crystal & symmetry & system & method & result & measured \\
\hline
α-NiS & P6$_3$/mmc, #194 & nonmagnetic calculation & r²SCAN & calculated band gap 0.00 eV & NiS (hexagonal NiAs-type, low-temperature phase, P63/mmc): band gap 0.15 eV (single crystal, optical reflectivity) \\
Cr$_7$Se$_9$Br$_3$ & P1, #1 & - & r²SCAN & energy of formation -0.86 eV per atom & - \\
Pt$_2$LaGe$_2$ & I4/mmm, #139 & - & r²SCAN & density 11.30 g/cm³; energy above competing phases 72 meV/atom; cohesive energy 5.58 eV/atom; states at Fermi level 0.36 per eV per atom & - \\
PdBaSi$_2$O$_6$ & I4/mmm, #139 & - & r2SCAN+rVV10 & net moment 0.00 μB per atom & - \\
MnMg$_3$O$_4$ & Pm$\bar{3}$m, #221 & - & r2SCAN+rVV10 & bulk modulus 169 GPa & - \\
1T-Ta$_2$CS$_2$ & - & - & r²SCAN & density 8.75 g/cm³; cohesive energy 6.95 eV/atom; states at Fermi level 0.27 per eV per atom & - \\
Gd$_2$CH$_2$ & P$\bar{3}$m1, #164 & - & r²SCAN & largest atomic moment 6.89 μB; magnetisation 2.24 T; size of the spin polarisation at Fermi level 99 %; lead of parallel spins over the best other order 4 meV per magnetic atom & - \\
NaH$_2$PO$_4$ & Cc, #9 & - & r2SCAN+rVV10 & density 2.58 g/cm³; energy above competing phases -6 meV/atom; cohesive energy 4.55 eV/atom & NaH2PO4 (P21/c): density 2.36 g/cm³ \\